Simulation summary

Compound; Space group; System; Method; Remark; Result; measured
rhombohedral Cd3Hg2S3Se2; R3m; -0.5% biaxial strain in the (0001) plane; r2SCAN meta-GGA; -; lowest optical phonon at the zone centre (negative if imaginary) 15.94 cm⁻¹; -
Sb2Te3; R-3m; -1.5% biaxial strain in the (0001) plane; PBE+D3(BJ); -; volume 31.0 Å³ per atom; unstrained Sb2Te3 (R-3m): volume 31.97 Å³/atom (302 K, diffraction)
ScInAlN3; Imm2; -; r2SCAN meta-GGA; -; volume 10.9 Å³ per atom; -
Ga3As2P; P3m1; on the lattice of In3As2P; HSE06 hybrid DFT; -; calculated band gap 0.00 eV; -
monoclinic Al2B2N3P; Pm; -; PBE+D3(BJ); -; hole mass (harmonic mean over directions) 0.394 m_e; -
Cu2CdSnO4; P-3m1; -3% uniaxial strain along [1-100], other dimensions held; GGA-PBEsol; -; "spin polarisation near the Fermi level -32.65 %; largest spin moment on one atom 0.170 μB; uniaxial stress, positive in tension -4.159 GPa"; -
monoclinic FeNi5O6; C2/m; -; GGA-PBE; not the ground state; volume 9.6 Å³ per atom; -
rhombohedral BiNaS2; R-3m; +2.25% biaxial strain in the (0001) plane; mBJ; -; calculated smallest direct gap 2.279 eV; BiNaS2 (alloy, Fm-3m): band gap 1.4 eV (nanostructure, optical absorption)
beta-HfMo2O8; -; +2% biaxial strain in the (001) plane; GGA-PBEsol; -; volume 13.0 Å³ per atom; -
tetragonal CaCu2O2; I4_1/amd; on the lattice of SrCu2O2; GGA-PBE; without LO-TO splitting; highest zone-center phonon 522 cm⁻¹; -
trigonal Hg3S8Zn5; P3m1; -; Stillinger-Weber (force field); -; bulk modulus 87 GPa; -
trigonal HfN4Nb2Ta; P3m1; P3m1 order with 10% unlike pairs; PET-OMat-S (machine-learned potential); -; formation energy -1.25 eV per atom; -
hexagonal MoP; P6_3/mmc; +3% biaxial strain in the (0001) plane; r2SCAN meta-GGA; -; lowest optical phonon at the zone centre (negative if imaginary) 164.7 cm⁻¹; -
InAl3O6; R3; -; MACE-MPA-0 (machine-learned potential); without LO-TO splitting; highest zone-center phonon 692 cm⁻¹; -
HP3-S2Si; -; on the lattice of GeS2; GGA-PBEsol; -; lowest optical phonon at the zone centre (negative if imaginary) 103.5 cm⁻¹; -
tetragonal PRe3; I-42m; -; GGA-PBEsol; -; density of states within about 0.4 eV of the Fermi level 0.606 states/eV per atom; -
Mn3PtNi8; C2/m; -; MACE-MPA-0 (machine-learned potential); -; volume 11.9 Å³ per atom; -
trigonal Nb3O9Pb2Sn; P-3m1; -0.8% biaxial strain in the (0001) plane; r2SCAN meta-GGA; -; "lattice constant a 5.702 Å; lattice constant c 7.084 Å; density 7.958 g/cm³; mean distance to the nearest neighbour 2.190 Å; shortest distance from Sn to its first shell of neighbours 2.851 Å; longest distance from Sn to its first shell of neighbours 2.878 Å"; -
GeSi5N8; Pm; -; GLLB-SC; -; hole mass (harmonic mean over directions) 1.180 m_e; -
rhombohedral BInN2; R3; at 5 GPa; PBE+D3(BJ); -; calculated band gap 0.00 eV; -
cubic GaP; F-43m; on the lattice of InP; r2SCAN meta-GGA; without LO-TO splitting; highest zone-center phonon 267 cm⁻¹; unstrained GaP (zinc blende, F-43m): highest zone-centre phonon 367 cm⁻¹ (Raman spectroscopy)
monoclinic Ru6Ta5Ti; P2/m; at 3 GPa; TPSS; -; density of states within about 0.4 eV of the Fermi level 0.599 states/eV per atom; -
trigonal HfSe2Te2W; P3m1; -; vdW-DF-cx; doubtful: it includes the strain energy of another functional's geometry; formation energy -0.51 eV per atom; -
orthorhombic SSe2TeZn4; Pmm2; -; PW91; -; volume 24.7 Å³ per atom; -